{"formula": "GaCl", "sg": "C2/m", "xc": "MACE-MPA-0+D3(BJ) (machine-learned potential)", "remark": "doubtful: it relaxed to a cell whose proportions differ from the given one's by over 8%", "average volume per atom [Å³/atom]": 28.8}
{"formula": "ordered Cs₀.₂₅K₀.₂₅Rb₀.₅MgSb", "sg": "I4mm", "xc": "r2SCAN", "average volume per atom [Å³/atom]": 34.4}
{"formula": "hexagonal ZnTe", "sg": "P6₃mc", "xc": "Stillinger-Weber (force field)", "average volume per atom [Å³/atom]": 28.4, "expt.": "volume 27.59 Å³/atom (diffraction)"}
{"formula": "Ti₄V₄C₃N", "sg": "I4mm", "xc": "MACE-MPA-0 (machine-learned potential)", "average volume per atom [Å³/atom]": 11.4}
{"formula": "Pb₃Zr₂HfO₉", "sg": "P3m1", "xc": "r2SCAN", "average volume per atom [Å³/atom]": 14.6}
{"formula": "Y₂ZrZn₃", "sg": "C2/m", "xc": "LDA", "average volume per atom [Å³/atom]": 19.4}
{"formula": "Cs₂LiInCl₆", "sg": "Fm3̄m", "case": "under 1 GPa pressure", "xc": "PBEsol", "average volume per atom [Å³/atom]": 25.7, "expt.": "Cs2LiInCl6 (R-3m) at ambient pressure: volume 28.02 Å³/atom (diffraction)"}
{"formula": "ZrSnS2Se2", "sg": "C2/m", "xc": "rVV10", "average volume per atom [Å³/atom]": 24.7}
{"formula": "CdAsP", "sg": "C2", "xc": "PET-MAD-S 1.6 (machine-learned potential)", "average volume per atom [Å³/atom]": 24.0}
{"formula": "B19 WIr", "case": "biaxially strained by +0.8% in the (001) plane", "xc": "TM", "average volume per atom [Å³/atom]": 15.0, "expt.": "unstrained WIr (Pmma): volume 14.78 Å³/atom (diffraction)"}
{"formula": "ScPd5As", "sg": "P4/mmm", "xc": "AM05", "average volume per atom [Å³/atom]": 15.6}
{"formula": "Al₄N₃P", "sg": "Cm", "xc": "r2SCAN+D3(BJ)", "average volume per atom [Å³/atom]": 12.5}
{"formula": "Zr₄N", "sg": "Cmmm", "xc": "PBEsol", "average volume per atom [Å³/atom]": 18.9}
{"formula": "BaSiN₂", "sg": "I4̄2d", "case": "biaxially strained by +1.6% in the (110) plane", "xc": "r2SCAN", "average volume per atom [Å³/atom]": 14.6, "expt.": "unstrained BaSiN2 (Cmce): volume 15.09 Å³/atom (150 K, diffraction)"}
{"formula": "VRuGa", "sg": "I4mm", "xc": "AM05", "average volume per atom [Å³/atom]": 13.3}
{"formula": "NiRu3Cu8", "sg": "P-3m1", "xc": "BEEF-vdW", "average volume per atom [Å³/atom]": 12.7}
{"formula": "NiB", "sg": "P6₃/mmc", "xc": "HISS", "average volume per atom [Å³/atom]": 8.2, "expt.": "NiB (Cmcm): volume 8.02 Å³/atom (diffraction)"}
{"formula": "SrAl₂Se₄", "sg": "Cccm", "xc": "r2SCAN+D3(BJ)-ATM", "average volume per atom [Å³/atom]": 26.6}
{"formula": "InGa₂N₂As", "sg": "Cm", "xc": "PET-OMat-S (machine-learned potential)", "average volume per atom [Å³/atom]": 16.5}
{"formula": "Ta₈MnMo", "sg": "P1̄", "case": "under 2.5 GPa pressure", "xc": "PBEsol", "average volume per atom [Å³/atom]": 16.5}
{"formula": "K₆Hg₃O", "sg": "C2/m", "case": "under 3 GPa pressure", "xc": "PBEsol", "average volume per atom [Å³/atom]": 28.8}
{"formula": "ordered Sc₀.₂Ga₀.₄Al₀.₄N", "sg": "R3m", "xc": "PBEsol", "average volume per atom [Å³/atom]": 11.6}
{"formula": "Ge-II", "xc": "PET-OMat-S (machine-learned potential)", "average volume per atom [Å³/atom]": 19.3, "expt.": "Ge (Fd-3m): volume 22.63 Å³/atom (298 K, diffraction)"}
{"formula": "Mg7Sn", "sg": "Fm-3m", "xc": "SOGGA", "average volume per atom [Å³/atom]": 22.4}
{"formula": "BaPd₂Si", "sg": "R3̄m", "xc": "SevenNet-l3i5 (machine-learned potential)", "average volume per atom [Å³/atom]": 23.6}
{"formula": "Ti₆O", "sg": "P3̄1m", "case": "+1.2% [0001] uniaxial strain", "xc": "LDA", "average volume per atom [Å³/atom]": 14.4, "expt.": "unstrained Ti6O (P-31m): volume 15.43 Å³/atom (diffraction)"}
{"formula": "Na₂PtSe₂", "sg": "Cmc2₁", "xc": "r2SCAN", "average volume per atom [Å³/atom]": 22.5}
{"formula": "zincite (ZnO)", "case": "biaxially strained by -3% in the (101̄0) plane", "xc": "PBEsol", "average volume per atom [Å³/atom]": 11.5, "expt.": "unstrained ZnO (P63mc): volume 11.80 Å³/atom (diffraction)"}
{"formula": "Ir₃Ru", "sg": "Pm3̄m", "xc": "PBEsol", "average volume per atom [Å³/atom]": 13.9}
{"formula": "wolframite-type NiMoO4", "sg": "P2/c", "xc": "r2SCAN", "remark": "not the ground state", "average volume per atom [Å³/atom]": 10.5}
{"formula": "Ga₂BP₃", "sg": "P3m1", "xc": "PBEsol", "average volume per atom [Å³/atom]": 17.1}
{"formula": "zinc-blende BP", "sg": "F-43m", "xc": "AM05", "average volume per atom [Å³/atom]": 11.6, "expt.": "volume 11.68 Å³/atom (diffraction)"}